Sc$_2$InN$_3$ (C2/m, no. 12), +0.75% uniaxial strain along [001]
functional: PET-OMat-S (machine-learned potential)
cell volume per atom: 12.1 Å^3/atom

Y$_2$CdS$_4$ thiospinel, -1.5% biaxial strain in the (001) plane
functional: GLLB-SC
orientationally averaged effective hole mass (harmonic average): 0.675 m_0

Bi$_3$Te$_2$Se (P3m1, no. 156), -4.5% uniaxial strain along [1-100]
functional: PBE+D3(BJ)
mean ε$_{trans}$: 1.622 %

Ti$_3$Hf$_2$C$_2$N$_3$ (Cm, no. 8), -3% biaxial strain in the (010) plane
functional: SevenNet-0 (machine-learned potential)
total energy per atom referenced to zero strain: 28.61 meV per atom
mean in-plane normal stress in the tension-positive convention: -14.97 GPa

AlIn4GaTe3Se3, sheet
functional: PBE
remark: doubtful
EA: 3.96 eV

GeSe$_2$, two-dimensional (2D) nanosheet, +0.8% biaxial strain in its plane
functional: PBEsol
frequency of the lowest Γ-point optical mode (negative values denote imaginary frequencies): 97.39 cm⁻¹

Ti4CN3 (Cmmm)
functional: r2SCAN
lattice parameter a: 6.033 Å
lattice parameter b: 8.526 Å
lattice parameter c: 3.010 Å
crystallographic density D$_x$: 5.266 g/cm³
average distance from each atom to its closest neighbor: 2.121 Å
d$_{min}$(Ti–first shell): 2.108 Å

zinc-blende CdTe, -0.5% biaxial strain in the (110) plane
functional: Stillinger-Weber (force field)
cell volume per atom: 34.2 Å^3/atom
experimental value: unstrained CdTe (F-43m): volume = 34.01 Å³/atom (diffraction)